{"formula": "Au3NbTe4", "sg": "P-43m", "xc": "SCAN", "remark": "doubtful: it includes the strain energy of another functional's geometry", "heat of formation [eV per atom]": -0.38}
{"formula": "Pt2Mo-type VNi2", "sg": "Immm", "case": "-0.8% biaxial strain in the (001) plane", "xc": "r2SCAN", "remark": "without LO-TO splitting", "maximum zone-center phonon frequency (no LO-TO splitting) [1/cm]": 287}
{"formula": "InGa2N2As", "sg": "Imm2", "xc": "BEEF-vdW", "average volume per atom [A^3/atom]": 16.8}
{"formula": "Zr₃Zn", "sg": "Pmmn", "xc": "LDA", "density of electronic states g(E) within roughly 0.2 eV on either side of the Fermi level [states/eV per atom]": 1.018}
{"formula": "Li₂ClI", "sg": "I-42d", "case": "+3% biaxial strain in the (001) plane, other dimensions held", "xc": "evGW0@PBEsol", "theoretical minimum vertical band gap [eV]": 6.689}
{"formula": "AlCu₂Pt", "sg": "Pmm2", "xc": "PBEsol", "heat of formation [eV per atom]": -0.44}
{"formula": "AlGa₅In₂N₈", "sg": "P3m1", "xc": "r2SCAN", "lowest optical-branch frequency at the BZ center (negative for an imaginary mode) [1/cm]": 48.54, "mean κ_lat (T = 300 K) [W m-1 K-1]": 59.15, "300 K lattice thermal conductivity (LTC) transverse to the c axis [W m-1 K-1]": 75.68, "c-axis lattice thermal conductivity at 300 K [W m-1 K-1]": 26.10, "average lattice thermal conductivity of the isotopically pure crystal at 300 K [W m-1 K-1]": 63.49}
{"formula": "Cd₃Zn₂SeS₄", "sg": "Cm", "xc": "HSE06", "theoretical energy band gap [eV]": 2.26}
{"formula": "BSe", "sg": "R-3m", "case": "-1% biaxial strain in the (0001) plane", "xc": "MACE-MPA-0+D3(BJ) (machine-learned potential)", "remark": "doubtful: it relaxed to a cell whose proportions differ from the given one's by over 8%", "average volume per atom [A^3/atom]": 17.9}
{"formula": "ZrSrSeO₆", "sg": "P312", "xc": "MACE-MPA-0 (machine-learned potential)", "heat of formation [eV per atom]": -2.24}
{"formula": "Ga₂AgLiSe₄", "sg": "I-4", "xc": "HISS", "theoretical energy band gap [eV]": 2.83, "lab value": "Li0.5Ag0.5GaSe2 (alloy, I-42d): band gap 2.2 eV"}
{"formula": "HgK₂SiSe₄", "sg": "I-42m", "xc": "vdW-DF2", "electron effective mass [m_0]": 0.30}
{"formula": "CoMg₂Sr₃O₆", "sg": "C2", "xc": "r²SCAN+rVV10", "average volume per atom [A^3/atom]": 15.1}
{"formula": "MgCd₃S₂Te₂", "sg": "R3m", "xc": "PBEsol", "Voigt–Reuss–Hill shear modulus [GPa]": 14.58, "Hill-averaged Young's modulus [GPa]": 39.67, "elastic stiffness c11 [GPa]": 70.47, "elastic stiffness c12 [GPa]": 36.00, "elastic stiffness c13 [GPa]": 33.23, "elastic stiffness c33 [GPa]": 79.18}
{"formula": "AgSc₂C", "sg": "R-3m", "xc": "r2SCAN", "mass density [g/cc]": 5.090, "avg. NN distance rNN [angstrom]": 2.464, "unit cell dimension a [angstrom]": 3.381, "unit-cell parameter c [angstrom]": 20.74, "mean distance d_avg of the 3 nearest atoms from the Sc site [angstrom]": 2.290}
{"formula": "Au₃FrS₂", "sg": "P-3m1", "xc": "r2SCAN", "remark": "without LO-TO splitting", "maximum zone-center phonon frequency (no LO-TO splitting) [1/cm]": 328}